Q: What does LAK give for hydrophilite (CaCl$_{2}$)?
A: The a-axis lattice constant is 6.202 Å, the unit-cell edge length b is 6.488 Å and the cell parameter along the c axis is 4.147 Å.
In the lab, CaCl2 (Pnnm) shows a = 6.24, c = 4.2 Å (on the paper's own axes).

Q: What does vdW-DF2 give for cubic spinel ZnGa$_{2}$O$_{4}$?
A: The a-axis lattice constant is 8.607 Å.
Experimentally, it has a = 8.334 Å (cubic normal spinel).

Task: estimate the HSEsol result for orthorhombic PbCl$_{2}$.
Answer: a-axis lattice constant 7.571 Å, unit-cell edge length b 4.493 Å and cell parameter along the c axis 9.091 Å
As measured, it has a = 7.608, b = 4.525, c = 9.03 Å (diffraction, on the paper's own axes).

Q: What does rev-vdW-DF2 give for orthorhombic CoGa$_{2}$O$_{4}$ [Imma]?
A: The a-axis lattice constant is 5.742 Å, the unit-cell edge length b is 5.986 Å and the cell parameter along the c axis is 8.465 Å.